Compound	Space group	Theory	Result	expt.
indium(III) telluride	P2₁	r2SCAN+rVV10	volume 38 A^3/atom	In2Te3 (F-43m): volume = 35.18 Å³/atom (diffraction)
Cs₆K₂₀NaF₂₇	Fm3̄m	HSE	volume 21 A^3/atom	-
PdAuF₅	P1̄	HSE	calculated bandgap energy 2.2 eV	-
In₂AlHTe₄	Cm	r²SCAN	net magnetic moment μ 0.0 μB per atom	-
MnSbF8	C2/c	r2SCAN+U+rVV10	heat of formation -2.5 eV atom⁻¹	-
La8Se7	Fm-3m	r²SCAN	shear modulus G 31 GPa; Young's modulus E 81 GPa	-
Rb₂Pd	Fm3̄m	GGA-PBE	density 3.31 g/cc; decomposition energy ΔEd (compound minus competing phases) 100 meV per atom; E_coh per atom 1.65 eV atom⁻¹	-
Cs₃Sn₂Br₇	I4/mmm	HSEsol	heat of formation -1.4 eV atom⁻¹	-